BaRu4Sb12 (Im-3): calculated and measured properties

### Band gap
| source | value | notes |
|---|---|---|
| lab | 0 eV | filled skutterudite, a metal, no gap |
| r2SCAN | 0.00 eV | calculated |

### Lattice constant a
| source | value | notes |
|---|---|---|
| lab | 9.315 Å | powder, X-ray diffraction |
| lab | 9.315 Å | filled skutterudite |
| r2SCAN | 9.379 Å | calculated |
| PBEsol | 9.305 Å | calculated |